Simulation summary

## orthorhombic TbCu(SO4)(OH)3 in Pnma
r2SCAN+U results
V/N: 10.6 A^3/atom
expt.: volume 10.64 Å³/atom (223 K, diffraction)

## triclinic LiAlSi3O8 in P-1
diffusion Monte Carlo on cohesion (with LDA's fixed nodes, against r2SCAN) results
DMC correction to the cohesive energy: 0.04 eV/atom

## orthorhombic MnFeP, double counting: fixed, bands: r2scan, kelvin: 600
r2SCAN+DMFT at 600 K with a fixed double counting, paramagnetic results
paramagnetic DMFT band gap: 0.0 eV
local magnetic moment at long times in dynamical mean-field theory: 2.49 μB
largest equal-time local moment along one axis in DMFT: 2.95 μB

## tetragonal Fe2MnGa in I4/mmm, (100)-oriented surface
r2SCAN meta-GGA results
surface energy per unit area: 1.70 J m-2

## CaAu6Bi2 in P3m1, (10-11) surface
r2SCAN meta-GGA results
surface energy per unit area: 0.74 J m-2

## tetragonal GdVO4 (gadolinium vanadate) in I41/amd
r2SCAN meta-GGA results
formation enthalpy: -3.25 eV/atom

## chalcopyrite LiInSe2 in I-42d
G₀W₀@r2SCAN results
offset of the lowest direct bandgap above the fundamental bandgap in one-shot GW before excitonic corrections: 0.00 eV

## rhombohedral Cd3In2Se6 in R3
r2SCAN meta-GGA results
modulus of elasticity in shear: 14 GPa
Young's modulus E: 37 GPa

## Ba2CeMnO5 in Cmc21
r2SCAN+U results
calculated density: 6.11 g/cm3
E_hull (compound itself excluded from the hull): 60 meV atom⁻¹

## tetragonal La3V2N6 in I4/mmm
PBEsol+DMFT at 600 K results
smaller of the magnetic-ion shares of the valence and conduction band edge states in DMFT, taken as 0 when no gap exists or a wide band sets it: 0.00 %

## rhombohedral Fe5Ge2 in R-3m, (01-18)-oriented surface
r2SCAN+rVV10 results
electron work function: 4.61 eV

## orthorhombic BaCaSi in Pnma, (101)-oriented surface
r2SCAN meta-GGA results
surface energy per unit area: 0.58 J m-2